Within r2SCAN, a (110) slab of Hf₅CN₄ in I4/m (10.2 Å film) is found to have a work function of 2.6 eV.

Within PBEsol, a (110) slab of FeCoNiAl in P4mm (8.1 Å film) is found to have a surface energy of 2.0 J/m².

Within PBEsol, TaNb₃N₄ in Imm2 is found to have a formation energy of -1.3 eV per atom.

Experimentally, HfO2 (monoclinic, P21/c) has a band gap of 5.8 eV. Within r2SCAN+rVV10, rutile HfO₂ is found to have a calculated band gap of 4.5 eV.

BaSrO4 in Pmn21 was studied in PBE+D3(BJ), where its hole mass (harmonic mean over directions) equals 2.266 m_e.

Within PBEsol, the (100) surface of ZrO2 in C2/m (6.3 Å film) is found to have an ionization potential of 7.6 eV.

Within PBE, a neutral Si-site vacancy (V_Si) in TiSi in Cmmm (32-atom cell, Ti-rich) is found to have a formation energy of 0.8 eV.

Within LAK, a substitutional Ta impurity at the Ti site (Ta_Ti) in Ti₂SiGeO₈ in Immm (1 in 6) (remark: doubtful) is found to have a net spin moment of the cell of 0.969 μB.

TiV₃Co₄Si₄ in Pm was studied in SevenNet-l3i5 (machine-learned potential), where its formation energy equals -0.7 eV per atom.

LuInTa₂O₈ in P2 was studied in PBEsol, where its shear modulus (Hill average) equals 63.59 GPa, its Young's modulus (Hill average) equals 168.7 GPa, its highest zone-centre vibration of the computed cell equals 803.7 cm⁻¹, its energy of mixing from InTaO4 and LuTaO4 in the P2/c structure equals 8.968 meV/atom, its Poisson's ratio (Hill average) equals 0.327 and its longitudinal speed of sound in a polycrystal equals 5.290 km/s.

V substituting for Ti (site 1 of 2) in HfZrTi2N4 in I-4m2 (1 in 8) was studied in PBEsol, where its density of states within about 0.4 eV of the Fermi level equals 0.412 states/eV per atom, its spin polarisation near the Fermi level equals 2.49 %, its net spin moment of the cell equals 0.833 μB and its largest spin moment on one atom equals 0.852 μB.

Na2Ga3 in I4/mmm was studied in PET-MAD-S 1.6 (machine-learned potential), where its volume equals 23 Å³ per atom.

A substitutional B impurity at the C site (B_C) in MgCNi₃ in Pm-3m (1 in 8) was studied in PBE (remark: doubtful: it includes the strain energy of another functional's geometry), where its substitution energy equals -0.6 eV.

A (111) slab of RuAg₂ in Fm-3m (3.6 Å film) was studied in PBE, where its surface energy equals 0.8 J/m².

Te₄Se₅ in P1 was studied in PBE, where its volume equals 32 Å³ per atom.

Within PBE, HfWO₄ in Pmn2₁ is found to have a formation energy of -2.5 eV per atom.

Within PET-MAD-S 1.6 (machine-learned potential), TaNbC₂ in C2/m (remark: without LO-TO splitting) is found to have a highest zone-center phonon frequency of 616 cm⁻¹.

As measured, CaMgSi (Pnma) has a volume of 22.93 Å³/atom (296 K, diffraction). Within PET-OMat-S (machine-learned potential), CaMgSi in Pnma is found to have a volume of 23 Å³ per atom.

Within rVV10, a 2D slab of Bi₃SbTe₆ in Cm (1 layer) (remark: doubtful: it includes the strain energy of another functional's geometry) is found to have a formation energy of -0.1 eV per atom.

A neutral Se-site vacancy (V_Se) (3-fold site) in a sheet of Sb₂Se₂Te (under -1.5% of biaxial strain in its plane, 35-atom cell) was studied in HSE06@PBE (remark: doubtful), where its ionization potential equals 5.1 eV.

A (100) slab of Li₃PSe₄ in I-42m (14.9 Å film) was studied in TPSS (remark: doubtful: it includes the strain energy of another functional's geometry), where its surface energy equals 0.3 J/m².

A (100) slab of Ti₂CN in Pmmn (9.0 Å film) was studied in PBEsol, where its work function equals 3.7 eV.

A substitutional I impurity at the Te site (I_Te) in Sn₂S₂SeTe in P3m1 (under +1% of biaxial strain in the (0001) plane (on the ordered crystal's own axes), 1 in 4) was studied in LDA, where its density of states within about 0.4 eV of the Fermi level equals 0.252 states/eV per atom.

A (010) slab of YSc₂N₃ in Immm (9.3 Å film) was studied in HSE03, where its calculated smallest direct gap equals 0.890 eV.